Relaxed structures from a DFT study of interstitial Pd in PbS (Fm-3m)

They can include metastable forms and reference structures, such as a clean host or a free molecule. Learned potentials proposed many of the starting structures, and made any amorphous part.

A periodic cell (Pb27PdS27, charge +2), relaxed in r2SCAN+rVV10 with forces of up to 0.29 eV/Å left:
55
Lattice="8.9129 0 -8.9129 0 8.9129 -8.9129 8.9129 8.9129 0" pbc="T T T"
S 11.714 11.927 -15.012
Pb 8.937 6.071 -14.851
S 14.894 14.883 -14.891
Pb 14.837 17.794 -14.855
S 8.927 8.975 -14.843
Pb 11.876 8.972 -14.838
Pb 11.901 14.869 -14.837
Pd 13.362 11.958 -13.362
Pb 8.972 3.022 -11.869
Pb 5.931 5.967 -11.891
S 8.892 5.969 -11.872
Pb 11.888 6.051 -11.88
Pb 8.866 8.865 -11.875
S 5.916 8.971 -11.902
Pb 14.818 8.983 -11.895
S 8.901 11.927 -11.858
S 11.824 8.985 -11.82
S 11.822 14.869 -11.821
S 15.013 11.937 -11.713
Pb 11.513 11.916 -11.515
Pb 11.867 3.021 -8.972
Pb 5.941 8.857 -8.957
Pb 8.896 0.042 -8.912
S 8.909 3.021 -8.907
S 5.936 5.964 -8.916
Pb 8.91 5.997 -8.902
S 11.873 5.968 -8.894
Pb 2.964 6.076 -8.864
Pb 14.855 6.074 -8.927
Pb 11.857 8.858 -8.883
S 2.967 8.981 -8.888
S 8.91 8.98 -8.906
S 14.847 8.976 -8.921
S 5.952 11.92 -8.907
Pb 8.906 11.929 -8.906
S 11.861 11.928 -8.902
S 8.907 14.882 -8.908
Pb 5.945 3.016 -8.842
Pb 6.298 11.868 -6.296
Pb 8.939 8.852 -5.958
S 5.999 9.001 -5.994
S 8.91 11.922 -5.951
Pb 2.993 3.005 -5.902
Pb 8.842 3.012 -5.946
S 2.984 5.975 -5.911
Pb 5.933 6.04 -5.926
S 8.916 5.961 -5.932
S 11.909 8.958 -5.912
S 5.837 3.033 -5.838
S 3.063 3.015 -3.06
Pb 5.903 3.021 -2.995
S 5.911 5.988 -2.98
Pb 8.875 6.077 -2.956
Pb 11.875 8.899 -2.979
S 8.893 8.981 -2.964

A periodic cell (Pb27PdS27), relaxed in r2SCAN+rVV10:
55
Lattice="8.9129 0 -8.9129 0 8.9129 -8.9129 8.9129 8.9129 0" pbc="T T T"
S 8.915 8.907 -14.855
Pb 11.88 8.92 -14.86
Pb 8.92 11.878 -14.856
S 11.87 11.851 -14.878
S 14.876 14.866 -14.872
Pb 14.857 17.82 -14.859
Pd 13.348 13.391 -13.358
S 8.979 5.943 -11.879
S 11.876 8.838 -11.879
Pb 8.915 8.912 -11.887
Pb 14.86 8.922 -11.879
S 5.95 8.984 -11.879
S 8.845 11.871 -11.885
S 14.875 11.854 -11.872
Pb 8.916 14.859 -11.876
S 11.863 14.877 -11.859
Pb 11.882 17.821 -11.883
Pb 6.075 6.083 -11.753
Pb 11.748 11.754 -11.746
S 11.879 5.943 -8.98
S 5.944 11.87 -8.981
S 8.912 2.972 -8.914
S 5.948 5.942 -8.851
Pb 8.912 5.938 -8.914
S 2.972 8.907 -8.913
Pb 5.941 8.912 -8.911
S 8.914 8.915 -8.913
Pb 11.883 8.911 -8.916
S 14.857 8.907 -8.916
Pb 2.972 11.877 -8.908
Pb 8.912 11.876 -8.911
Pb 14.857 11.878 -8.92
Pb 5.954 14.86 -8.91
S 8.913 14.858 -8.915
Pb 11.876 14.857 -8.916
S 11.882 11.871 -8.843
Pb 11.746 6.081 -6.079
Pb 6.067 11.763 -6.062
S 5.97 2.932 -5.969
S 2.948 5.968 -5.968
S 5.95 8.84 -5.952
S 11.88 8.984 -5.951
Pb 8.91 14.858 -5.953
Pb 2.995 2.998 -5.918
Pb 5.918 5.913 -5.918
S 8.849 5.941 -5.949
Pb 8.909 8.91 -5.944
S 8.985 11.871 -5.947
Pb 5.919 3 -2.994
Pb 2.997 5.913 -2.997
S 8.912 8.907 -2.97
Pb 8.908 11.877 -2.971
S 2.948 2.934 -2.949
S 5.97 5.969 -2.946
Pb 0.002 0.004 0

A periodic cell (Pb27PdS27, charge +1, atomic moments summing to 0.8 μB), relaxed in r2SCAN+rVV10:
55
Lattice="8.9129 0 -8.9129 0 8.9129 -8.9129 8.9129 8.9129 0" pbc="T T T"
S 11.727 11.946 -15.01
Pb 8.929 6.015 -14.87
Pb 11.881 8.965 -14.858
S 14.897 14.923 -14.875
Pb 14.851 17.787 -14.883
S 8.957 8.951 -14.844
Pb 11.897 14.843 -14.842
Pd 13.37 12.237 -13.37
S 8.926 5.964 -11.876
Pb 11.875 5.977 -11.895
Pb 8.839 8.834 -11.895
S 5.924 8.962 -11.905
Pb 14.825 8.968 -11.911
S 8.848 11.912 -11.867
Pb 14.816 14.851 -11.92
Pb 11.854 17.78 -11.889
S 11.838 8.949 -11.807
S 11.867 14.918 -11.845
S 15.015 11.957 -11.726
Pb 11.535 11.726 -11.539
Pb 14.848 6.014 -8.95
Pb 5.93 8.84 -8.985
S 5.958 11.912 -8.977
Pb 5.939 2.994 -8.867
S 8.923 3.003 -8.906
Pb 8.903 5.947 -8.923
Pb 2.956 6.012 -8.901
S 5.952 5.968 -8.902
S 11.896 5.96 -8.903
Pb 11.866 8.829 -8.865
S 2.983 8.949 -8.869
Pb 17.809 8.928 -8.928
S 8.927 8.959 -8.902
S 14.866 8.953 -8.931
Pb 8.905 11.907 -8.918
S 8.924 14.878 -8.903
S 11.881 11.907 -8.845
Pb 6.289 11.736 -6.293
Pb 8.96 8.833 -5.96
S 6.02 8.954 -5.992
Pb 3.022 2.97 -5.894
S 5.901 3.046 -5.893
Pb 8.861 2.994 -5.949
S 2.992 6 -5.923
Pb 5.931 5.979 -5.949
S 8.923 5.964 -5.93
S 11.928 8.949 -5.901
S 8.984 11.912 -5.946
Pb 0.044 2.99 -2.973
S 3.019 3.039 -3.011
Pb 5.887 2.976 -3.025
S 5.946 6.019 -2.973
Pb 8.877 6.013 -2.977
S 8.896 8.953 -2.96
Pb 2.966 2.993 -0.049

A periodic cell (Pb27PdS27, charge +2), relaxed in r2SCAN+rVV10 with forces of up to 0.20 eV/Å left:
55
Lattice="8.9129 0 -8.9129 0 8.9129 -8.9129 8.9129 8.9129 0" pbc="T T T"
S 11.725 11.967 -15.015
Pb 8.926 6.025 -14.865
S 8.944 8.948 -14.853
Pb 11.868 8.942 -14.878
Pb 14.846 17.783 -14.866
S 14.851 14.923 -14.847
Pd 13.369 12.233 -13.37
S 8.954 5.944 -11.887
Pb 5.936 5.983 -11.894
Pb 11.9 5.988 -11.895
Pb 8.847 8.825 -11.884
S 5.911 9 -11.91
Pb 14.864 8.953 -11.882
S 8.92 11.899 -11.877
S 11.896 14.924 -11.888
Pb 11.871 17.786 -11.892
S 11.823 8.972 -11.814
S 15.013 11.983 -11.723
Pb 11.549 11.697 -11.554
Pb 5.94 8.817 -8.973
Pb 5.955 2.993 -8.858
S 8.913 2.995 -8.91
S 5.938 5.938 -8.88
S 11.89 5.936 -8.947
Pb 2.963 6.027 -8.896
Pb 8.914 5.956 -8.908
Pb 14.87 6.032 -8.92
Pb 11.87 8.816 -8.857
S 2.975 8.945 -8.89
S 14.856 8.95 -8.938
S 8.916 8.955 -8.909
S 5.949 11.895 -8.907
Pb 8.914 11.91 -8.917
S 11.877 11.894 -8.918
S 8.914 14.861 -8.913
Pb 6.274 11.688 -6.269
Pb 8.854 2.994 -5.955
S 2.96 5.99 -5.952
Pb 8.962 8.814 -5.954
S 6.013 8.972 -6.004
S 8.909 11.895 -5.955
Pb 2.987 2.972 -5.923
S 5.846 3.069 -5.851
S 8.883 5.938 -5.935
Pb 5.934 5.993 -5.928
Pb 11.898 5.976 -5.928
S 11.916 8.981 -5.908
S 3.068 3.067 -3.066
Pb 0.056 2.991 -2.96
Pb 5.924 2.988 -2.996
S 5.956 6.012 -2.954
Pb 8.9 6.03 -2.958
S 8.895 8.95 -2.97
Pb 2.953 2.988 -0.059
Pb 8.905 8.916 -0.011

A periodic cell (Pb27PdS27, charge +2), relaxed in r2SCAN+rVV10 with forces of up to 0.12 eV/Å left:
55
Lattice="8.9129 0 -8.9129 0 8.9129 -8.9129 8.9129 8.9129 0" pbc="T T T"
Pb 11.889 9.022 -14.879
Pb 5.943 8.93 -14.833
S 8.921 8.897 -14.803
Pb 8.896 11.814 -14.829
S 11.886 11.905 -14.803
Pb 14.847 11.893 -14.843
Pb 11.884 14.85 -14.772
S 14.856 14.846 -14.821
S 8.762 5.836 -12.009
S 5.977 8.899 -11.857
Pb 8.904 8.894 -11.873
S 11.956 8.868 -11.922
Pb 14.901 9.02 -11.87
Pb 5.944 11.811 -11.883
S 8.9 11.812 -11.887
Pb 11.867 11.847 -11.86
S 14.833 11.901 -11.856
Pb 14.795 14.85 -11.858
S 11.785 14.751 -11.76
Pb 8.938 14.854 -11.83
Pd 10.395 5.603 -10.374
S 9.008 14.74 -8.974
Pb 8.909 0.042 -8.892
S 8.936 2.881 -8.907
S 5.936 5.944 -8.87
S 2.955 8.849 -8.906
Pb 11.895 8.9 -8.88
S 14.829 8.904 -8.882
Pb 5.891 9.016 -8.888
Pb 8.907 11.841 -8.904
S 11.916 11.831 -8.87
Pb 14.832 11.815 -8.89
S 5.982 11.911 -8.89
Pb 5.997 14.85 -8.88
Pb 11.856 14.863 -8.916
S 8.854 8.866 -8.819
S 12.033 5.853 -8.736
Pb 8.585 6.154 -8.564
Pb 8.902 14.849 -5.975
S 5.947 2.983 -5.914
S 2.978 5.946 -5.909
Pb 5.94 5.943 -5.915
S 8.907 5.939 -5.911
S 5.948 8.895 -5.912
S 11.896 8.905 -5.945
Pb 8.905 9.012 -5.867
Pb 11.888 11.812 -5.938
S 8.921 11.904 -5.95
Pb 3.29 6.139 -3.262
Pb 2.974 0.032 -2.951
Pb 0.015 2.932 -2.927
S 2.973 2.862 -2.946
S 5.933 5.942 -2.944
S 8.94 8.823 -2.925
Pb 2.927 2.936 -0.02

A periodic cell (Pb27PdS27, charge +1, atomic moments summing to 0.8 μB), relaxed in r2SCAN+rVV10 with forces of up to 0.17 eV/Å left:
55
Lattice="8.9129 0 -8.9129 0 8.9129 -8.9129 8.9129 8.9129 0" pbc="T T T"
S 11.716 11.929 -15.006
Pb 8.95 6.051 -14.851
S 14.904 14.897 -14.904
Pb 14.846 17.81 -14.859
S 8.936 8.961 -14.846
Pb 11.899 9.005 -14.827
Pb 11.913 14.845 -14.815
Pd 13.363 11.982 -13.362
Pb 8.956 3.017 -11.883
S 8.886 5.983 -11.877
Pb 11.876 6.038 -11.871
S 5.909 8.946 -11.904
Pb 8.851 8.881 -11.879
Pb 14.807 9.009 -11.915
S 8.833 11.93 -11.863
Pb 14.82 14.849 -11.907
S 11.819 8.971 -11.81
S 11.818 14.891 -11.817
S 15.009 11.936 -11.716
Pb 11.501 11.898 -11.501
Pb 11.881 3.017 -8.957
Pb 5.932 8.878 -8.965
S 5.95 11.926 -8.979
Pb 8.9 0.049 -8.916
Pb 5.93 3.015 -8.855
S 8.907 3.016 -8.904
S 5.936 5.981 -8.925
Pb 8.91 5.977 -8.906
S 11.878 5.98 -8.886
Pb 2.961 6.056 -8.858
Pb 14.855 6.053 -8.946
Pb 11.866 8.879 -8.865
S 2.967 8.963 -8.876
S 8.908 8.969 -8.901
S 14.852 8.962 -8.928
Pb 8.906 11.93 -8.908
S 8.905 14.89 -8.903
S 11.866 11.928 -8.833
Pb 6.31 11.88 -6.311
S 6.004 8.972 -5.998
Pb 3.02 3.009 -5.881
S 5.888 3.027 -5.889
Pb 8.853 3.015 -5.932
S 2.99 6.002 -5.905
Pb 5.941 6.031 -5.935
S 8.925 5.979 -5.934
Pb 8.95 8.877 -5.947
S 11.91 8.938 -5.902
S 8.981 11.925 -5.948
S 3.012 3.022 -3.01
Pb 5.88 3.013 -3.021
S 5.906 6.01 -2.989
Pb 8.862 6.056 -2.956
Pb 11.864 8.9 -2.966
S 8.886 8.966 -2.964

A periodic cell (Pb27PdS27, charge +1, atomic moments summing to 0.8 μB), relaxed in r2SCAN+rVV10:
55
Lattice="8.9129 0 -8.9129 0 8.9129 -8.9129 8.9129 8.9129 0" pbc="T T T"
Pb 11.905 11.904 -17.8
S 8.882 8.918 -14.858
S 11.869 11.892 -14.892
S 14.836 14.873 -14.879
Pb 5.974 8.943 -14.806
Pb 11.927 8.935 -14.814
Pb 9.026 11.9 -14.754
Pb 6.141 6.293 -12.184
S 14.793 11.723 -12.021
S 8.88 6.03 -11.93
S 11.869 8.92 -11.898
S 5.917 8.979 -11.893
S 8.849 11.929 -11.869
Pb 8.96 14.884 -11.852
S 11.781 14.891 -11.931
Pb 8.898 3.005 -11.82
Pb 11.9 5.948 -11.844
Pb 9.022 8.992 -11.843
Pb 5.96 11.931 -11.788
Pb 11.931 11.927 -11.806
Pd 14.518 13.375 -10.37
S 8.889 2.908 -8.864
Pb 3.006 5.922 -8.91
Pb 8.888 5.942 -8.874
S 11.826 5.955 -8.938
S 14.831 8.847 -8.909
Pb 0.117 8.866 -8.858
S 2.959 8.925 -8.934
S 8.879 8.879 -8.918
Pb 11.864 8.899 -8.863
Pb 5.961 8.971 -8.86
S 5.87 11.942 -8.948
Pb 8.999 11.876 -8.852
S 11.814 11.863 -8.92
Pb 5.959 14.826 -8.917
S 8.876 14.835 -8.923
S 5.888 6.096 -8.719
Pb 6.155 2.636 -8.538
Pb 0.118 5.966 -5.959
S 2.97 5.952 -5.962
S 8.895 5.955 -5.967
S 11.862 8.921 -5.961
Pb 5.983 11.893 -5.951
Pb 2.962 2.982 -5.877
S 5.926 2.988 -5.862
Pb 11.835 5.959 -5.916
S 5.921 8.918 -5.945
Pb 8.953 8.936 -5.891
S 8.887 11.894 -5.932
Pb 5.954 5.957 -5.849
S 2.889 2.978 -3.003
S 8.878 8.96 -2.973
Pb 2.936 0.032 -2.941
S 5.851 5.884 -2.876
Pb 5.967 8.867 -2.925

A periodic cell (Pb27PdS27), relaxed in r2SCAN+rVV10 with forces of up to 0.14 eV/Å left:
55
Lattice="8.9129 0 -8.9129 0 8.9129 -8.9129 8.9129 8.9129 0" pbc="T T T"
Pb 9.302 8.936 -17.439
Pb 11.885 14.836 -14.854
S 14.866 14.843 -14.854
Pb 5.939 8.9 -14.789
Pb 8.912 11.939 -14.789
S 11.892 11.854 -14.85
S 8.916 8.899 -14.714
S 8.912 5.88 -11.851
Pb 3.03 8.896 -11.884
S 11.764 8.902 -11.868
Pb 5.947 11.891 -11.879
Pb 11.842 11.932 -11.867
S 14.811 11.878 -11.932
S 11.891 14.841 -11.878
Pb 14.854 14.815 -11.882
S 5.978 8.891 -11.846
Pb 8.888 8.9 -11.838
S 8.9 11.902 -11.85
S 5.974 5.886 -8.919
Pb 8.923 5.918 -8.907
S 11.91 5.924 -8.9
S 3.117 8.9 -8.912
Pb 5.988 8.899 -8.937
S 8.893 8.882 -8.924
Pb 11.84 8.902 -8.897
Pb 14.91 11.793 -8.949
Pb 3.038 11.938 -8.915
S 5.975 11.909 -8.927
Pb 8.931 11.894 -8.899
S 11.908 11.87 -8.901
Pb 11.937 14.787 -8.921
S 8.98 2.969 -8.846
S 8.976 14.804 -8.844
S 14.706 8.899 -8.746
S 5.962 8.904 -6.065
S 5.951 2.962 -5.951
Pb 5.956 5.869 -5.989
Pb 8.932 8.9 -5.985
Pb 5.958 11.932 -5.984
Pb 2.982 2.969 -5.933
S 2.986 5.942 -5.927
S 8.929 5.924 -5.919
Pb 2.978 8.904 -5.931
S 11.894 8.898 -5.936
S 8.926 11.87 -5.918
Pb 8.908 14.786 -5.89
Pb 5.57 8.913 -3.349
S 9.076 8.893 -3.115
S 2.964 2.962 -2.964
Pb 2.925 5.872 -2.958
S 5.901 5.894 -3.012
Pb 8.869 6.009 -2.922
Pb 8.875 11.79 -2.919
Pd 7.432 8.849 -1.476
Pb 6.002 6.013 -0.05

A periodic cell (Pb27PdS27), relaxed in r2SCAN+rVV10 with forces of up to 0.17 eV/Å left:
55
Lattice="8.9129 0 -8.9129 0 8.9129 -8.9129 8.9129 8.9129 0" pbc="T T T"
S 14.803 14.912 -14.901
Pb 11.836 8.832 -14.818
Pb 5.954 8.883 -14.836
S 8.879 8.872 -14.831
Pb 8.883 11.868 -14.816
S 11.75 11.861 -14.83
Pb 17.785 14.764 -14.771
Pd 16.344 12.111 -13.363
Pb 3.052 8.833 -11.861
S 5.954 8.884 -11.912
Pb 8.938 8.874 -11.852
S 11.893 8.885 -11.886
Pb 5.981 11.872 -11.909
S 8.887 11.902 -11.906
Pb 11.833 11.874 -11.857
Pb 8.928 14.839 -11.859
S 11.873 14.834 -11.88
Pb 14.928 14.772 -11.915
S 8.947 5.995 -11.843
S 14.7 11.888 -11.727
S 5.952 11.863 -9.039
Pb 8.929 11.872 -8.958
Pb 2.988 5.932 -8.885
S 5.93 5.929 -8.914
S 11.871 5.915 -8.913
Pb 8.923 5.966 -8.854
Pb 5.969 8.832 -8.95
S 2.956 8.907 -8.915
S 8.901 8.882 -8.899
Pb 11.901 8.889 -8.883
S 14.84 8.897 -8.943
Pb 2.968 11.871 -8.904
S 11.888 11.866 -8.899
S 8.905 14.835 -8.914
S 8.903 2.938 -8.779
Pb 5.935 2.964 -8.847
Pb 0.015 8.835 -8.82
Pb 5.567 11.764 -6.305
S 9.068 11.877 -6.091
S 5.875 8.903 -5.997
Pb 3.034 2.961 -5.942
S 5.972 3.007 -5.915
S 2.961 5.929 -5.942
Pb 5.957 5.934 -5.919
S 8.896 5.976 -5.937
Pb 11.858 5.97 -5.91
S 11.852 8.895 -5.947
Pb 8.895 8.966 -5.887
S 3.098 2.94 -2.973
S 5.935 5.984 -2.982
Pb 5.993 8.967 -2.983
Pb 3.022 5.966 -2.949
S 8.949 8.902 -2.923
Pb 0.369 2.851 -2.59
Pb 5.962 5.973 -0.017

A periodic cell (Pb27PdS27, charge +2), relaxed in r2SCAN+rVV10 with forces of up to 0.26 eV/Å left:
55
Lattice="8.9129 0 -8.9129 0 8.9129 -8.9129 8.9129 8.9129 0" pbc="T T T"
S 11.716 11.968 -15.008
Pb 8.928 6.052 -14.852
Pb 11.869 8.964 -14.857
S 14.858 14.931 -14.862
Pb 14.848 17.798 -14.852
S 8.935 8.967 -14.849
Pb 11.904 14.898 -14.824
Pd 13.362 12.194 -13.365
Pb 8.966 3.014 -11.868
Pb 5.93 5.993 -11.883
S 8.919 5.96 -11.883
Pb 11.897 6.018 -11.881
Pb 8.849 8.843 -11.873
S 5.903 9.001 -11.907
Pb 14.848 8.975 -11.876
S 8.906 11.914 -11.867
S 11.865 14.932 -11.867
Pb 11.872 17.798 -11.878
S 11.807 9.001 -11.81
S 15.007 11.982 -11.719
Pb 11.531 11.745 -11.533
Pb 11.864 3.011 -8.969
Pb 5.94 8.843 -8.962
Pb 8.904 0.029 -8.909
S 8.904 3.016 -8.907
S 5.931 5.961 -8.896
Pb 8.915 5.981 -8.9
S 11.876 5.956 -8.925
Pb 2.964 6.052 -8.884
Pb 14.863 6.053 -8.907
Pb 11.865 8.839 -8.857
S 2.965 8.966 -8.877
S 8.905 8.974 -8.908
S 14.846 8.969 -8.934
S 5.943 11.913 -8.903
Pb 8.903 11.928 -8.905
S 11.863 11.913 -8.909
S 8.902 14.88 -8.911
Pb 5.946 3.014 -8.846
Pb 6.281 11.747 -6.281
Pb 8.844 3.01 -5.95
S 6.001 9.002 -6.002
Pb 2.985 3 -5.912
S 2.957 5.999 -5.939
Pb 5.929 6.017 -5.916
S 8.887 5.957 -5.936
Pb 8.955 8.84 -5.948
S 11.908 8.985 -5.906
S 8.904 11.915 -5.948
S 5.834 3.075 -5.839
S 3.059 3.076 -3.062
Pb 5.91 3.011 -2.987
S 5.937 6.013 -2.962
S 8.876 8.971 -2.968
Pb 8.903 6.054 -2.949

A periodic cell (Pb27PdS27, charge +1, atomic moments summing to 0.8 μB), relaxed in r2SCAN+rVV10 with forces of up to 0.13 eV/Å left:
55
Lattice="8.9129 0 -8.9129 0 8.9129 -8.9129 8.9129 8.9129 0" pbc="T T T"
Pb 14.931 14.878 -17.765
Pd 17.662 16.314 -16.326
Pb 14.934 17.772 -14.886
S 11.875 11.812 -14.848
Pb 8.947 11.92 -14.821
Pb 11.986 14.81 -14.804
S 14.83 14.781 -14.847
S 8.923 9.045 -14.682
Pb 3.074 8.911 -11.906
S 5.963 8.897 -11.915
S 11.889 8.897 -11.892
Pb 14.8 8.902 -11.913
Pb 5.981 11.879 -11.869
S 8.912 11.861 -11.881
Pb 11.915 11.871 -11.853
S 14.865 11.866 -11.9
Pb 8.954 14.838 -11.922
S 11.871 14.841 -11.861
Pb 5.923 5.927 -11.829
S 8.912 5.927 -11.793
Pb 8.926 8.905 -11.813
S 8.881 14.679 -9.072
S 14.848 8.969 -8.98
Pb 5.899 3.004 -8.901
S 8.91 3.052 -8.932
S 5.897 5.962 -8.935
S 11.861 5.971 -8.886
Pb 5.919 8.914 -8.914
S 8.897 8.863 -8.867
Pb 11.948 8.927 -8.89
S 2.949 8.979 -8.948
Pb 8.938 11.816 -8.891
Pb 3.073 11.93 -8.879
S 5.949 11.9 -8.927
S 11.874 11.91 -8.905
Pb 2.951 5.963 -8.843
Pb 8.952 5.976 -8.834
S 5.952 2.926 -5.962
S 8.867 5.959 -5.979
S 5.942 8.871 -5.976
Pb 8.937 8.852 -5.978
Pb 3.091 2.892 -5.904
S 2.947 5.837 -5.872
Pb 5.956 5.912 -5.924
S 11.901 8.844 -5.944
Pb 2.949 8.879 -5.935
Pb 5.912 11.827 -5.923
S 8.906 11.766 -5.934
Pb 0.175 5.547 -5.557
S 2.954 2.955 -2.959
S 5.939 5.926 -2.994
S 8.918 8.902 -3.038
Pb 0.029 2.964 -2.949
Pb 3.101 5.932 -2.876
Pb 0.092 0.359 -0.352

A periodic cell (Pb27PdS27, charge +1, atomic moments summing to 0.8 μB), relaxed in r2SCAN+rVV10 with forces of up to 0.22 eV/Å left:
55
Lattice="8.9129 0 -8.9129 0 8.9129 -8.9129 8.9129 8.9129 0" pbc="T T T"
S 8.919 8.976 -14.852
S 11.84 11.889 -14.866
S 14.891 14.846 -14.911
Pb 9.017 6.065 -14.759
Pb 14.687 11.702 -14.711
S 5.949 8.911 -11.897
Pb 8.906 8.88 -11.914
S 11.886 8.924 -11.892
S 8.909 11.891 -11.931
Pb 11.883 11.885 -11.906
S 14.85 11.887 -11.855
S 11.883 14.859 -11.893
Pb 14.841 14.874 -11.907
S 8.911 5.943 -11.836
Pb 9.113 11.66 -9.133
S 5.902 5.974 -8.963
Pb 14.754 6.057 -9.018
S 5.869 11.929 -8.984
Pb 5.943 2.976 -8.916
S 8.897 2.993 -8.896
Pb 8.886 5.926 -8.895
S 11.822 5.941 -8.92
S 2.968 8.915 -8.915
Pb 5.915 8.914 -8.946
S 8.912 8.864 -8.921
Pb 11.897 8.877 -8.928
S 14.848 8.984 -8.925
S 11.917 11.892 -8.924
S 8.881 14.894 -8.896
Pb 11.868 14.876 -8.935
Pd 7.492 13.098 -7.469
S 5.954 2.966 -5.955
Pb 8.898 2.984 -5.961
Pb 5.967 5.919 -5.972
Pb 2.96 8.888 -5.958
S 11.886 8.912 -5.956
Pb 14.843 8.894 -5.955
Pb 2.981 2.965 -5.941
S 3.023 5.941 -5.949
S 8.948 5.957 -5.917
Pb 11.893 5.962 -5.937
S 5.941 8.855 -5.95
Pb 8.921 8.913 -5.938
S 8.983 11.897 -5.865
Pb 0.004 2.965 -2.968
S 2.976 2.986 -2.977
Pb 5.924 2.966 -2.999
Pb 2.974 5.938 -2.979
S 5.94 5.935 -3.039
Pb 8.922 5.965 -2.966
Pb 5.935 8.883 -2.975
S 8.91 8.913 -2.975
Pb 11.877 8.912 -2.986
Pb 2.952 2.969 -0.02
Pb 8.907 8.895 -0.02

A periodic cell (Pb27PdS27), relaxed in r2SCAN+rVV10 with forces of up to 0.10 eV/Å left:
55
Lattice="8.9129 0 -8.9129 0 8.9129 -8.9129 8.9129 8.9129 0" pbc="T T T"
Pb 11.983 11.943 -17.774
S 8.886 8.888 -14.916
S 11.857 11.895 -14.888
S 14.82 14.784 -14.882
Pb 8.869 5.937 -14.792
Pb 5.976 8.834 -14.778
Pb 11.929 8.962 -14.778
Pb 9.007 11.881 -14.768
Pb 11.908 14.876 -14.818
S 14.865 11.804 -11.966
S 8.893 11.859 -11.954
S 11.819 14.897 -11.963
S 8.885 5.925 -11.918
S 5.914 8.865 -11.931
Pb 8.955 8.915 -11.859
S 11.86 8.907 -11.932
Pb 5.992 11.87 -11.871
Pb 11.98 11.932 -11.81
Pb 14.825 14.794 -11.827
Pd 13.341 13.312 -9.286
S 9.074 2.954 -9.001
S 11.867 5.917 -8.976
S 6.063 6.052 -8.954
S 14.825 8.761 -8.974
S 8.883 8.889 -8.961
S 2.941 9.045 -8.97
S 11.723 11.667 -8.974
S 5.947 11.848 -9.002
S 8.777 14.826 -8.953
Pb 8.969 5.932 -8.928
Pb 11.917 8.839 -8.905
Pb 0.042 8.925 -8.913
Pb 5.984 8.938 -8.906
Pb 8.889 11.88 -8.886
Pb 5.902 14.777 -8.924
Pb 2.621 6.289 -8.769
Pb 6.334 2.616 -8.709
S 5.948 2.861 -5.954
Pb 3.059 3 -5.982
Pb 5.936 5.905 -5.996
S 8.871 5.919 -5.975
S 2.9 5.987 -5.966
S 5.915 8.834 -5.993
S 11.855 8.926 -5.987
S 8.894 11.857 -5.999
Pb 8.951 8.906 -5.931
Pb 6.008 11.849 -5.883
S 2.944 2.965 -3.067
Pb 3.009 0.038 -2.996
Pb 0.086 2.964 -2.99
Pb 2.995 5.942 -2.978
S 5.912 5.908 -3.026
Pb 8.91 5.934 -3.019
Pb 5.976 8.865 -2.998
S 8.888 8.883 -3.017

A periodic cell (Pb27PdS27), relaxed in r2SCAN+rVV10:
55
Lattice="8.9129 0 -8.9129 0 8.9129 -8.9129 8.9129 8.9129 0" pbc="T T T"
Pb 11.784 8.985 -14.888
S 11.86 11.892 -14.871
Pb 17.764 14.861 -14.853
S 8.861 8.93 -14.846
S 14.867 14.812 -14.845
S 8.842 5.874 -11.951
Pb 11.787 5.943 -11.918
S 5.948 8.932 -11.938
Pb 8.881 8.93 -11.912
S 11.883 8.916 -11.897
S 8.936 11.792 -11.859
Pb 11.891 11.84 -11.921
S 14.842 11.829 -11.924
S 11.978 14.861 -11.899
Pb 14.857 14.862 -11.947
Pb 9.251 14.957 -11.543
S 5.941 5.962 -9.065
Pb 8.886 5.939 -9.012
S 14.837 8.931 -8.96
Pb 5.908 8.988 -9.014
Pb 14.827 11.846 -9.001
Pb 8.871 0.081 -8.881
S 8.897 2.973 -8.919
Pb 14.803 5.949 -8.882
S 11.867 5.95 -8.928
S 2.957 8.904 -8.932
S 8.901 8.916 -8.91
Pb 11.852 8.93 -8.946
Pb 8.877 11.841 -8.906
S 5.925 11.89 -8.942
S 11.868 11.903 -8.931
Pb 11.849 14.862 -8.947
S 8.902 14.861 -8.817
Pb 5.549 6.016 -6.34
S 9.028 5.933 -6.129
S 5.87 2.911 -6.02
Pb 11.916 5.949 -5.992
S 5.865 8.888 -6.025
S 11.838 8.928 -5.958
Pb 14.807 8.937 -5.989
S 8.878 11.831 -5.951
Pb 11.797 11.85 -5.969
Pb 5.906 11.873 -5.976
Pb 8.807 3.057 -5.909
S 2.824 5.962 -5.946
Pb 8.829 8.854 -5.94
Pd 7.393 5.765 -4.485
Pb 5.974 3.059 -3.076
Pb 5.944 8.851 -3.054
Pb 3.002 0.082 -3.013
S 2.961 2.972 -2.988
Pb 8.879 11.881 -3.006
S 5.753 5.933 -2.852
S 8.953 8.891 -2.93
Pb 2.935 2.97 -0.035
